First-principles data

We ran PBE on In in Fm-3m and found that its cell volume per atom is 27.5 Å3/atom. As measured, In (I4/mmm) has a volume of 26.02 Å³/atom (diffraction).

When SnGeSe4 in P2/m is calculated with revPBE+D3(BJ) (remark: doubtful: it includes the strain energy of another functional's geometry), the enthalpy of formation is -0.25 eV/atom.

When a Sb_{Cd} center (next to 3 Se and 1 Te) in Cd2SeTe in R3m, No. 160 (1/14 substitution) is calculated with r2SCAN (remark: doubtful: it includes the strain energy of another functional's geometry), the substitution energy E_sub is 2.56 eV.

We ran SevenNet-0+D3(BJ) (machine-learned potential) on Cl8HfSn in P2, No. 3 and found that its enthalpy of formation is -1.58 eV/atom.

We ran PBE on Ba3O9TaTi2 in P-3m1, No. 164 and found that its a-axis length is 5.739 Å and its unit-cell edge length c is 7.035 Å.

When a neutral S vacancy in KCrS2 in R-3m (28-atom cell, from the pure elements) is calculated with PBE, the E_f is 3.10 eV.

We ran revTPSS on a freestanding sheet of Pb2SSe and found that its CBM effective mass is 0.15 m0.

We ran r2SCAN on Al3As3Ga2P2(100) in Imm2, No. 44 (thickness t = 8.0 Å) and found that its ionisation energy is 5.65 eV.

When LaMn2Si2(101) in I4/mmm, No. 139 (thickness t = 7.4 Å) is calculated with PBEsol, the electronic density of states near the Fermi level (within about 0.2 eV) is 0.855 states/eV per atom, the spin polarisation in the vicinity of the Fermi level is -5.84 % and the highest spin moment of any atom is 2.580 Bohr magnetons.

When a neutral Va_{N} center (next to 1 Ga and 3 In) in GaInN2 in P3m1, No. 156 (36-atom cell, μ_i = μ_i(pure element)) is calculated with r2SCAN+D4 (remark: doubtful: it includes the strain energy of another functional's geometry), the E_f is 2.01 eV.

When O2Sn(0001) in P3121, No. 152 (thickness t = 6.3 Å) is calculated with PBEsol, the EA is 6.41 eV. Experimentally, O2Sn (P42/mnm) has an electron affinity of 4.8 eV.

When Mg3P2(11-20) in P-3m1, No. 164 (thickness t = 6.2 Å) is calculated with SevenNet-0 (machine-learned potential), the E_surf is 0.85 J m-2.

When AgCuSn(001) in I4/mmm, No. 139 (thickness t = 19.2 Å) is calculated with PBEsol, the electronic density of states near the Fermi level (within about 0.2 eV) is 0.322 states/eV per atom.

When O4PbSi(100) in Pmn21, No. 31 (thickness t = 6.0 Å) is calculated with HSE06@PBE, the theoretical min. direct gap is 1.769 eV.

When a neutral Va_{C} center (next to 2 Hf and 4 Zr) in C2HfZr in Pmmn, No. 59 (32-atom cell, μ_i = μ_i(pure element)) is calculated with LAK (remark: doubtful: it includes the strain energy of another functional's geometry), the E_f is 1.27 eV.

We ran optB88-vdW on AsNb(110) in I41md, No. 109 (thickness t = 7.3 Å) (remark: doubtful: it includes the strain energy of another functional's geometry) and found that its E_surf is 1.94 J m-2.

We ran HSE03 on AlGaN3Sc(110) in I4mm, No. 107 (thickness t = 8.6 Å) and found that its ionisation energy is 4.63 eV.

We ran PBEsol on Al2Ga2InSb5(11-20) in R3m, No. 160 (thickness t = 4.4 Å) and found that its mean nearest-neighbour distance is 2.634 Å, its height difference between the highest and lowest nuclei in the film is 3.103 Å and its shortest interatomic distance d_min is 2.606 Å.

When a neutral Va_{Mo} center in a sheet of MoTe2 (36 atoms per supercell) is calculated with LDA, the E_vac − E_F is 4.73 eV.

We ran PBEsol on GeSiSn2(11-20) in R3m, No. 160 (slab thickness 4.3 Å, H-passivated) (remark: doubtful: it includes the strain energy of another functional's geometry) and found that its surface energy referenced to the bulk and molecular H2 is 0.337 J m-2.

When alpha-Sn in Fd-3m is calculated with PET-OMAD-S (machine-learned potential), the longitudinal wave speed c_L in a polycrystal is 3.424 km/s, the v_t (polycrystal) is 1.805 km/s and the Debye temperature from elastic constants is 184.0 K. As measured, it has a Debye temperature of 210 K (gray). As measured, Sn (I41/amd) has a longitudinal speed of sound of 3.32 km/s (293 K, isotropic solid) and a transverse speed of sound of 1.67 km/s (polycrystal, 295 K).

We ran r2SCAN on HfO4Zr(110) in I41/a, No. 88 (thickness t = 7.1 Å) and found that its EA is 2.04 eV.

We ran PBE on a neutral In vacancy in wurtzite InN in P63mc (36-atom cell) and found that its theoretical HOMO-LUMO energy gap ΔE_HL is 0.000 eV.

We ran PBE on CsI2In in P-3m1, No. 164 and found that its CBM effective mass is 0.41 m0.